* S5 Se5 Ta2 W3 (Cm, monoclinic): vdW-DF-cx average DOS within approximately ±0.4 eV of the Fermi level 0.252 states/eV per atom
* LiSr2CuO4 (P4/mmm), K substituting for Li, 1 in 4: HSE (remark: doubtful) calculated widest gap in the density of states around EF 1.735 eV
* ordered Zr0.5Ti0.5As (P63mc, hexagonal): PET-MAD-S 1.6 (machine-learned potential) VRH shear modulus G 69.03 GPa, aggregate Young's modulus Y (VRH) 170.7 GPa, single-crystal elastic constant C11 173.6 GPa, single-crystal elastic constant C12 59.90 GPa, single-crystal elastic constant C13 82.82 GPa, single-crystal elastic constant C33 174.9 GPa
* La1 S4 Tl5 (P-1, triclinic), neutral Li interstitial (Li(i)), 30-atom cell, from the pure elements: r²SCAN+rVV10 formation energy E_f -0.77 eV
* (001)-oriented Ag1 Pd3 Zn1 surface (C2/m, monoclinic), 21.1 Å film: N12 work function 4.15 eV
* (001)-oriented MnP-type nickel monosilicide surface, 5.5 Å film: HSEsol calculated band gap Eg 0.00 eV [lab value: bulk NiSi (Pnma): band gap = 0 eV (a metal, no gap)]
* (10-10)-oriented Ga2 Ru1 Sc6 surface (P-62m, hexagonal), 6.6 Å film: PET-OMat-S (machine-learned potential) E_surf 1.13 J/m2
* In8N7As (Pm): HSE average DOS within approximately ±0.4 eV of the Fermi level 0.043 states/eV per atom